* La2Ag3GaAl4 in P-4m2, substitutional lead impurity at the gallium site, 1 in 4: PBEsol N(E) within ~0.4 eV of E_F 0.460 states/eV per atom
* Y2Sc3InN6 in C2, substitutional arsenic impurity at the nitrogen site (site 1 of 3), 1 in 18: HSE06 computed widest gap in the density of states around E_F 1.309 eV, computed energy of the lowest unoccupied state relative to the highest occupied state 1.309 eV
* ScAlO3 perovskite in Pnma, Hf substituting for Al, 1 in 8: HSE06 cell parameter a 5.315 Å, length of lattice vector b 7.261 Å, unit-cell parameter c 4.963 Å, doped-site bond distance d_avg, averaged over the 6 nearest neighbours 2.066 Å, per-atom volume change ΔV/V_0 3.530 %
* BaMgO2 in Pnma: SevenNet-0 (machine-learned potential) average volume per atom 16.4 A^3/atom
* TiAsS4 in P2/m, isolated sheet, 1 layer: HSE06+D3(BJ) computed E_gap 0.00 eV
* Pd3CuGa2 in P4/mmm: HISS+SOC N(E) within ~0.2 eV of E_F 0.272 states/eV per atom
* CeY3S6(010) surface in P2_1/m, 3.9 Å film: r²SCAN ionisation energy 4.62 eV
* YSc2ZrSb2 in I4mm: HSE06 N(E) within ~0.4 eV of E_F 0.602 states/eV per atom
* LaRh6Se8 in R-3, P substituting for Se (3-fold site), 1 in 16: HSE06 N(E) within ~0.4 eV of E_F 0.330 states/eV per atom
* InSb-IV in Cmcm, substitutional nickel impurity at the indium site (site 1 of 2), 1 in 12: HSE06 energy of substitution 0.74 eV
* Mg4ScZn5(101) surface in P4/mmm, 12.8 Å film: LDA (remark: doubtful) N(E) within ~0.2 eV of E_F 0.499 states/eV per atom
* CoGa2 in Fm-3m: LDA (VWN) N(E) within ~0.4 eV of E_F 0.616 states/eV per atom
* Ru2Co3 in C2/m: LDA (remark: doubtful: it includes the strain energy of another functional's geometry) ΔE_f 0.22 eV atom⁻¹
* Co2AlGe2 in P-3m1, (0001) surface, 9.4 Å film: PBEsol+DMFT maximum dynamically screened moment of a d shell in the paramagnetic state 0.097 Bohr magnetons, largest instantaneous d-shell magnetic moment 1.366 Bohr magnetons, quasiparticle mass enhancement factor m*/m_b 1.246
* BaMgGa3(100) surface in I-4m2, 9.0 Å film: HISS E_vac − E_F 3.46 eV
* ZnTe, substitutional carbon impurity at the zinc site, 1 in 16: DD-RSH-CAM computed widest gap in the density of states around E_F 2.164 eV, computed energy of the lowest unoccupied state relative to the highest occupied state 2.164 eV [lab value: undoped ZnTe (F-43m): band gap = 2.39 eV (2 K)]